Calculated properties

Compound  Symmetry  System  Theory  Remark  Result  experimental value
Sr₂MgWO₆ (strontium magnesium tungstate)  I4/m  neutral Sr-on-Mg antisite (Sr(Mg)), 40-atom cell  LDA  -  mean outward shift of the defect site's first shell of neighbours 0.175 Å; largest shift of a host atom 0.331 Å  -
ordered NaCl₀.₅Br₀.₅  R3̄m  -  TPSS  -  calculated widest gap near the Fermi level 4.517 eV; calculated gap between filled and empty levels 4.517 eV  -
Ga3N2P  P3m1  neutral N vacancy (site 1 of 4), 36-atom cell, from the pure elements  r2SCAN  doubtful: it includes the strain energy of another functional's geometry  formation energy 2.52 eV  -
Rb₂ZnNiCl₆  P3̄m1  -  LDA  doubtful  hole mass (harmonic mean over directions) 2.106 m_e  -
wurtzite beryllium monoxide  P6₃mc  (101̄0) facet, 9.3 Å film  revTPSS  -  electron affinity 1.18 eV  BeO (P63mc): electron affinity 1.5 eV
Cd₂Sn₂As₃P  C2  -  PET-OMAD-S (machine-learned potential)  -  bulk modulus 55 GPa  -
Fe₂CoNi  I4̄m2  -  PET-OMat-S (machine-learned potential)  without LO-TO splitting  highest zone-center phonon 296 cm⁻¹  -
WCrPN  P3m1  -  PET-OMat-S (machine-learned potential)  -  volume 11.4 Å³ per atom  -
ZnCdGaAl₃O₈  R3m  neutral vacant Al site (Va(Al)), 28-atom cell, from the pure elements  SevenNet-0 (machine-learned potential)  -  formation energy 11.07 eV  -
Pt₄SeS₃Te₄  -  2D sheet  r2SCAN  doubtful  electron effective mass 1.19 electron masses  -
MnFeTe₂  P3̄m1  -  PBE  -  formation energy -0.03 eV per atom  -
antifluorite dilithium sulfide  -  (110) facet, 10.1 Å film  HSE06  -  electron affinity 1.72 eV  -
Y2BiO2  I4/mmm  (100) surface, 3.9 Å film  PBE  -  work function 4.58 eV  -
Li₇BiO₆  R3  Cl at the O position (Cl(O)) (5-fold site), 1 in 12  PBEsol  -  net spin moment of the cell 0.983 μB; largest spin moment on one atom 0.155 μB  -
Ti4Ni4GeSi3  Pm  Ag substituting for Ni (site 1 of 4), 25% Ag  LDA (VWN)  doubtful: the average over energy may be far from the value at the Fermi level itself, and can even change the other way  density of states within about 0.4 eV of the Fermi level 0.575 states/eV per atom  -
chalcopyrite ZnGeAs2  I-42d  Cd substituting for Zn, 1 in 8  r2SCAN  -  substitution energy 0.48 eV  -
MnFe2Ni3  P2/m  (001) surface, 18.2 Å film  PBEsol  -  mean distance to the nearest neighbour 2.437 Å; distance between the film's outermost nuclei 16.32 Å; shortest distance between two atoms 2.420 Å  -
NaBiSSe  Pmn2₁  (100) facet, 8.4 Å film  PBE+D3(BJ)  -  ionization energy 4.51 eV  -
WMoS4  P-6m2  Sc substituting for W, 1 in 4  PBE+D3(BJ)  -  substitution energy 0.39 eV  -
ordered In₀.₅Ga₀.₅P  P3m1  neutral vacant In site (Va(In)), 36-atom cell  r2SCAN  doubtful  net spin moment of the cell 0.250 μB; largest spin moment on one atom 0.071 μB  -
YbBiSb  Amm2  (010) facet, 6.9 Å film  PET-OMat-S (machine-learned potential)  -  surface energy 0.64 J/m²  -
InGa₅N₆  Pm  neutral vacant Ga site (Va(Ga)) (site 2 of 5), 24-atom cell  PBE  -  mean outward shift of the defect site's first shell of neighbours 0.235 Å; largest shift of a host atom 0.271 Å  -
Sr₂HfTiO₆  I4/m  (100) facet, 11.2 Å film  PBE  -  electron affinity 3.24 eV  -
MgCdZnO₃  P2₁/m  Ga at the Cd position (Ga(Cd)), 1 in 4  r2SCAN  -  lattice constant a 5.466 Å; lattice constant b 3.112 Å; lattice constant c 7.568 Å; mean distance from the doped site to its 6 nearest neighbours 2.139 Å; change in volume per atom -0.430 %  -
MgCd₃Zn₂S₆  P3m1  Li at the Cd position (Li(Cd)) (site 2 of 3), 1 in 9  LDA  doubtful  net spin moment of the cell 0.000 μB; largest spin moment on one atom 0.000 μB  -
KNbS₂  P6₃/mmc  -  PBEsol  -  volume 19.5 Å³ per atom  volume 19.65 Å³/atom (diffraction)
ordered Hf₀.₅Ti₀.₅O₂  Pmn2₁  (100) facet, 5.8 Å film  PBEsol  -  electron affinity 3.36 eV  -
AuBi₂  Fm3̄m  (111) facet, 12.3 Å film  PBEsol  doubtful: it includes the strain energy of another functional's geometry  surface energy 0.58 J/m²  -
CoCu  R3̄m  (112̄0) facet, 8.6 Å film  MEAM (force field)  -  surface energy 1.69 J/m²  -
B2 PdMn  -  Zn at the Mn position (Zn(Mn)), 1 in 16  PBE  -  density of states within about 0.4 eV of the Fermi level 0.569 states/eV per atom; spin polarisation near the Fermi level -3.78 %; net spin moment of the cell 4.402 μB; largest spin moment on one atom 3.899 μB  -
cubic strontium dichloride  -  Ca at the Sr position (Ca(Sr)), 1 in 16  PBEsol  -  substitution energy 0.47 eV  -
YNbO4  P21  (100) surface, 5.2 Å film  PBEsol  -  ionization energy 6.93 eV  -